tetragonal BaTiO₃ in #99 by PBE (remark: without LO-TO splitting) -> highest-frequency Γ mode without LO–TO splitting 573 cm^-1 [expt.: highest zone-centre phonon 519 cm⁻¹ (polycrystal, Raman)]
calcite-type ScBO₃ in #167, at 1.5 GPa by PBE (remark: without LO-TO splitting) -> highest-frequency Γ mode without LO–TO splitting 1198 cm^-1
HfSTe, free-standing 2D crystal by PBEsol (remark: without LO-TO splitting) -> highest-frequency Γ mode without LO–TO splitting 295 cm^-1
wurtzite InN, -0.75% biaxial strain in the (10-10) plane by PET-OMat-S (machine-learned potential) (remark: without LO-TO splitting) -> highest-frequency Γ mode without LO–TO splitting 545 cm^-1 [expt.: InN (F-43m): highest zone-centre phonon 457 cm⁻¹ (film, Raman scattering)]
1T-NbSe₂, -1% biaxial strain in the (0001) plane by GFN1-xTB (tight binding) (remark: without LO-TO splitting) -> highest-frequency Γ mode without LO–TO splitting 279 cm^-1
SnC in Fm-3m by PBEsol (remark: without LO-TO splitting) -> highest-frequency Γ mode without LO–TO splitting 261 cm^-1
cubic LaSnAlTiO₆ in #216 by MACE-MPA-0 (machine-learned potential) (remark: without LO-TO splitting) -> highest-frequency Γ mode without LO–TO splitting 769 cm^-1
hexagonal CrFePd₂P₂ in #189 by PET-OMat-S (machine-learned potential) (remark: without LO-TO splitting) -> highest-frequency Γ mode without LO–TO splitting 396 cm^-1